As measured, Al0.5In0.5N (alloy, wurtzite, P63mc) has an optical gap of 2.56 eV (film, sputtered on sapphire, degenerate n-type 10^20-10^21 cm-3, Burstein-Moss shifted). We ran DFT-PBE on InAlN2 [P3m1, trigonal] (strained +1.2% in shear between [1-100] and [0001]) and found that its theoretical Eg (direct) is 0.307 eV. In the lab, Cd0.5Zn0.5S0.5Se0.5 (wurtzite, P63mc) shows a band gap of 2.45 eV (film, 300 K, optical transmission). When CdZnSSe [R3m] (+1% biaxial strain in the (0001) plane, other dimensions held) is calculated with DFT-PBEsol, the theoretical Eg (direct) is 0.561 eV. We ran rev-vdW-DF2 on hexagonal GeSb4Te7 [P-3m1] (remark: doubtful: the gap is so narrow that the bands may be crossed or inverted) and found that its theoretical Eg (direct) is 0.120 eV. We ran DFT-HSE06 on InGa3S4 [P3m1, trigonal] and found that its theoretical Eg (direct) is 2.201 eV. When Al2SeS [P-6m2, hexagonal] (under biaxial strain of -1.5% in the (0001) plane) is calculated with DFT-PBE, the theoretical Eg (direct) is 2.358 eV. When RbNaH2O2 [Pm] (-1% uniaxial strain along [001]) is calculated with HSE06@PBE, the theoretical Eg (direct) is 4.351 eV. When Ti2Sn3O10 [Cmmm, orthorhombic] (strained +1.5% in shear between [001] and [010]) is calculated with HSE06+D3(BJ), the theoretical Eg (direct) is 3.314 eV. In experiments on unstrained PbSeO3 (P21/m), the band gap is 3.17 eV. When molybdomenite (lead selenite) (ε_[100] = +1%, uniaxial) is calculated with PBE0@PBE, the theoretical Eg (direct) is 4.705 eV.